With DFT-PBE, we obtain for Heusler MnNi$_{2}$Sb(110) (8.4-Å-thick slab) (remark: doubtful: it includes the strain energy of another functional's geometry) a surface energy per unit area of 0.85 J m⁻².
With DFT-PBE, we obtain for 2H delafossite CuGaO$_{2}$(11$\bar{2}$0) (6.0-Å-thick slab) a surface energy per unit area of 0.80 J m⁻².
Calculations on 4H-Au(0001) (12.0-Å-thick slab) with RPBE yield a density of states within about 0.2 eV of the Fermi energy of 0.316 states/eV per atom.
With DFT-PBEsol, we obtain for P$_\text{Si}$ in ordered Ge$_{0.75}$Si$_{0.25}$ (space group P6$_{3}$mc) (1 out of 8) a ΔE$_{sub}$ of 0.34 eV.
With DFT-PBEsol, we obtain for a two-dimensional crystal of SnPtSeS$_{3}$ a m$_{e}$* of 0.62 m_0.
Calculations on Na$_{2}$TaNbO$_{6}$ (space group R3) with DFT-PBE yield a unit-cell parameter a of 5.382 Å and a c lattice constant of 15.92 Å.
With DFT (LDA), we obtain for AgP$_{2}$BiSe$_{6}$ (space group R$\bar{3}$) a calculated minimum direct energy gap of 1.202 eV. In the lab, it shows a smallest direct gap of 1.67 eV (20 K, micro-thermoreflectance).
With DFT-PBE, we obtain for In$_{2}$AlSb$_{3}$(100) (space group I$\bar{4}$m2) (4.6-Å-thick slab) a mean distance to the closest neighbouring atom of 2.748 Å, a vertical distance between the film's topmost and bottommost nuclei of 3.389 Å and a shortest interatomic distance of 2.647 Å.
With DFT-PBEsol, we obtain for the (010) surface of SnGeTe2 (space group Cm) (6.4 Å film) a calculated minimum direct energy gap of 0.500 eV.
Calculations on the (10-10) surface of hexagonal-diamond Ge (space group P63/mmc) (10.4 Å film, hydrogen-capped) with DFT-HSE06 yield a calculated minimum direct energy gap of 1.352 eV.
Calculations on Si$_{2}$CGe(100) (space group Pmn2$_{1}$) (6.7-Å-thick slab) with DFT-PBE yield a mean distance to the closest neighbouring atom of 1.985 Å, a vertical distance between the film's topmost and bottommost nuclei of 6.476 Å and a shortest interatomic distance of 1.791 Å.
Calculations on Hf$_\text{Ti}$ in TiW (space group Cmmm) (1 out of 16) with DFT-PBEsol yield a density of states within about 0.4 eV of the Fermi energy of 1.231 states/eV per atom.